DFT results

formula, space group, case, lab value, theory, result
CdSe (cadmium selenide), "Fm-3m, No. 225", "hafnium substitutional on cadmium, 1 in 16", -, DFT-r2SCAN, "length of lattice vector a 5.699 Å; doped-site bond distance d_avg, averaged over the 6 nearest neighbours 2.707 Å; ΔV/V (per-atom volumes) 0.735 %"
Hf2CSi, "P63/mmc, No. 194", "gallium substitutional on silicon, 1 in 8", -, DFT-r2SCAN, "length of lattice vector a 3.271 Å; lattice constant c 13.41 Å; doped-site bond distance d_avg, averaged over the 6 nearest neighbours 2.841 Å; ΔV/V (per-atom volumes) 0.514 %"
PtIn2, "Fm-3m, No. 225", "tungsten substitutional on platinum, 1 in 8", -, DFT-r2SCAN, "length of lattice vector a 6.424 Å; doped-site bond distance d_avg, averaged over the 8 nearest neighbours 2.786 Å; ΔV/V (per-atom volumes) 0.953 %"
SnSi4C, P3m1, "B substituting for C, 1 in 4", -, DFT-r2SCAN, length of lattice vector a 3.747 Å; lattice constant c 9.331 Å; average distance from the impurity site to its closest neighbour 1.970 Å; ΔV/V (per-atom volumes) 0.891 %
Pt4Pd7Ni, "P-3m1, No. 164", "cobalt substitutional on palladium (site 3 of 4), 3.57% Co", -, DFT-PBEsol, "length of lattice vector a 2.727 Å; lattice constant c 26.71 Å; doped-site bond distance d_avg, averaged over the 12 nearest neighbours 2.656 Å; ΔV/V (per-atom volumes) -0.524 %"
In2Al4As5Sb, P3m1, "Sn substituting for Al (site 2 of 4), 1 in 16", -, DFT-r2SCAN, "length of lattice vector a 4.186 Å; lattice constant c 20.65 Å; doped-site bond distance d_avg, averaged over the 4 nearest neighbours 2.689 Å; ΔV/V (per-atom volumes) 1.501 %"
MnCoSb, "Fm-3m, No. 225", -, "a = 11.73 Å (cubic Co2MnSb/MnSb superstructure with doubled cell, powder, X-ray diffraction)", DFT-PBEsol, length of lattice vector a 11.38 Å
Pd25Ge9, P-3, "Au substituting for Pd (next to 3 Ge and 9 Pd), 1 in 25", -, DFT-r2SCAN, "length of lattice vector a 7.417 Å; lattice constant c 10.68 Å; doped-site bond distance d_avg, averaged over the 12 nearest neighbours 2.796 Å; ΔV/V (per-atom volumes) 0.648 %"